We ran hybrid DFT (HSE06) on intermetallic RuCo2Al(110) (Fm-3m) (film thickness 8.2 Å) and found that its computed band gap is 0.00 eV. We ran DFT (LDA) on intermetallic Y3PtAu2In3(10-10) (P-62m) (film thickness 6.6 Å) and found that its computed band gap is 0.00 eV. When barium strontium tantalum oxide (Ba3SrTa2O9) (P-3m1) is calculated with DFT (PBEsol), the computed band gap is 3.46 eV. When intermetallic VRhNi2 (P4/mmm) is calculated with DFT (r2SCAN), the computed band gap is 0.00 eV. We ran HISS on TiMnPtAl (F-43m) and found that its computed band gap is 1.36 eV. When aluminum arsenide (AlAs) is calculated with GW (G0W0 from PBE), the computed band gap is 2.00 eV. As measured, it has a band gap of 2.16 eV (cubic, indirect). We ran HSEsol on the (11-20) surface of francium niobium fluoride (FrNbF6) (R-3) (film thickness 8.1 Å) and found that its computed band gap is 7.59 eV. When α-CuGaO2(10-10) (film thickness 5.1 Å) is calculated with vdW-DF2, the computed band gap is 0.00 eV. Experimentally, bulk CuGaO2 (R-3m) has a band gap of 2.55 eV (powder, optical absorption). We ran DFT (PBEsol) on a thin (110)-oriented layer of intermetallic NbPdZn2 (roughly 8 angstroms thick, using the ordered phase's crystallographic axes) and found that its computed band gap is 0.00 eV. When InGaPAs (Pmm2) is calculated with optPBE-vdW, the computed band gap is 0.26 eV. When Hg2SeTe (P3m1) is calculated with hybrid DFT (HSE06), the computed band gap is 0.00 eV. When vanadium aluminum fluoride (VAlF5) (Immm) is calculated with HSEsol, the computed band gap is 4.17 eV. We ran hybrid DFT (HSE06) on intermetallic Ba6Pd2Zn(11-20) (P-31m) (film thickness 7.9 Å) and found that its computed band gap is 0.00 eV. We ran DFT (r2SCAN) on intermetallic AuCuIn(001) (I4/mmm) (film thickness 13.6 Å) and found that its computed band gap is 0.00 eV. When cesium thallium antimonide (Cs2TlSb) (P21/m) is calculated with hybrid DFT (HSE06), the computed band gap is 0.85 eV. We ran DFT (LDA) on niobium platinum sulfide (NbPtS4) (P2/m) and found that its computed band gap is 0.00 eV.